Calculated properties

In2Ga3N5 [I-4m2], P substituting for N (site 2 of 3), 1 in 25 by DFT (PBEsol) => computed widest band gap in the vicinity of the Fermi level 0.328 eV, computed gap between the highest occupied and lowest unoccupied levels 0.328 eV; vs measured: In2Ga3N5 (alloy, P63mc): band gap = 2.05 eV (film, optical transmission)